pyrite-type SiN₂, substitutional Ru on the Si site, with 25% ruthenium | HSE12 | computed largest gap near E_F 1.892 eV | computed electronic gap between occupied and empty levels 0.829 eV | total spin moment m_s of the cell 1.997 μ_B | highest spin moment of any atom 1.643 μ_B
macedonite (PbTiO₃), substitutional H on the O site (1-fold site), 1 out of 18 | DFT (PBEsol) | computed electronic gap between occupied and empty levels 0.000 eV
KInTe2 (I-42d) | hybrid DFT (HSE06) | density ρ 4.091 g cm⁻³ | average nearest-neighbor distance 2.973 angstrom | lattice parameter a 8.060 angstrom | average distance from In to its 4 nearest neighbors 2.794 angstrom
strontium bismuth oxide (SrBi₂O₆) (P3̄1m, no. 162) | DD-r2SCANH | computed largest gap near E_F 3.733 eV | computed electronic gap between occupied and empty levels 3.733 eV; vs measured: optical gap 1.93 eV (diffuse reflectance)
barium strontium chromium oxide (BaSrCrO₄) (P2₁/m, no. 11), (1 1 0)-oriented surface, 8.0 Å slab | DFT (r2SCAN) | E_surf 0.69 J m⁻²
intermetallic Y₂ScRh₃(0 1 0) slab (Cmmm, no. 65), 14.1 Å slab | DFT (r2SCAN) (remark: doubtful) | electronic DOS in a window of about ±0.2 eV centered on the Fermi energy 0.563 states/eV per atom
CaRhGe3 (I4mm), Mg substituting for Ca, 1 in 5 | hybrid DFT (HSE06) | electronic DOS in a window of about ±0.4 eV centered on the Fermi energy 0.317 states/eV per atom
Ag₂GeS₂Te(1 0 0) slab (Imm2, no. 44), 6.2 Å slab | r2SCAN+SOC (remark: doubtful: it includes the strain energy of another functional's geometry) | E_surf 0.33 J m⁻²
hafnium rhodium boride (HfRh₃B) (Pm3̄m, no. 221), neutral missing Rh atom, 35-site supercell | DFT (r2SCAN) | average outward relaxation of the first-neighbor shell around the defect -1.175 angstrom | largest displacement of a host atom 1.175 angstrom
Sc₄BBi₂ (I4/mmm, no. 139), substitutional Sn on the Bi site, 1 out of 10 | DFT (r2SCAN) | electronic DOS in a window of about ±0.4 eV centered on the Fermi energy 0.556 states/eV per atom
strontium lead telluride (SrPb₂Te₃) (P3̄m1, no. 164), (112̄0)-oriented surface, 11.5 Å slab | HISS (remark: doubtful: it includes the strain energy of another functional's geometry) | E_surf 0.46 J m⁻²
intermetallic TaFePd₁₄ (P4/mmm, no. 123), neutral missing Pd atom (site 5 of 5), 32-site supercell | DFT-LDA | electronic DOS in a window of about ±0.4 eV centered on the Fermi energy 0.989 states/eV per atom | spin polarisation of the electronic states near the Fermi level -11.20 % | total spin moment m_s of the cell 8.128 μ_B | highest spin moment of any atom 3.198 μ_B
MoP (P3m1), La substituting for Mo, 1 in 18 | hybrid DFT (HSE06) (remark: doubtful) | energy of substitution 2.91 eV
zirconium cobalt nickel silicide (Zr₃CoNiSi₃) (Amm2, no. 38), substitutional Au on the Ni site, 1 out of 6 | r2SCAN+rVV10 | energy of substitution 0.97 eV
CoCrS2Br2 (P21/m), sheet, 1 layer | r2SCAN+rVV10 | enthalpy of formation -0.85 eV atom⁻¹
ordered HgSn₀.₅Ge₀.₅As₁.₅P₀.₅ (P1, no. 1) | MACE-MPA-0+D3(BJ) (machine-learned potential) | speed of sound (shear waves, polycrystal) 1.409 km s⁻¹ | Debye temperature from elastic constants 160.3 K
α-B (R-3m), (10-11) surface, 4.0 Å film | DFT-LDA | valence band maximum below the vacuum level 5.39 eV
ordered In₀.₆Al₀.₄P (C2, no. 5) | DD-PBE0 | computed largest gap near E_F 2.134 eV | computed electronic gap between occupied and empty levels 2.134 eV; vs measured: In0.6Al0.4P (alloy, P63mc): band gap 2.23 eV (nanostructure, 300 K, photoluminescence)
palladium gold oxide (PdAuO₂) (P6₃/mmc, no. 194), neutral missing Pd atom, 32-atom cell, μ_i = μ_i(pure element) | DFT (PBEsol) | defect formation energy 0.27 eV
Rb2CaCl2I2 (I4/mmm) | DFT (PBEsol) | computed largest gap near E_F 4.104 eV | computed electronic gap between occupied and empty levels 4.104 eV
Ta₄SnC₂P (P6̄m2, no. 187) | PET-MAD-S 1.6 (machine-learned potential) | elastic stiffness coefficient c44 91.01 GPa | Poisson's ratio (Voigt–Reuss–Hill average) 0.288 | speed of sound (longitudinal, polycrystalline) 4.652 km s⁻¹ | speed of sound (shear waves, polycrystal) 2.537 km s⁻¹ | Debye temperature from elastic constants 343.9 K
SnGe9 (I-4m2), Al substituting for Sn, 1 in 5 | DFT (PBEsol) | electronic DOS in a window of about ±0.4 eV centered on the Fermi energy 0.108 states/eV per atom
strontium bismuth fluoride (Sr₂BiF₂) (I4/mmm, no. 139), (1 0 1)-oriented surface, 3.9 Å slab | PET-MAD-S 1.6 (machine-learned potential) | E_surf 0.60 J m⁻²
CrMnSb₂O₈ (Cmmm, no. 65) | DFT (PBEsol) (remark: not the ground state) | enthalpy of formation -1.59 eV atom⁻¹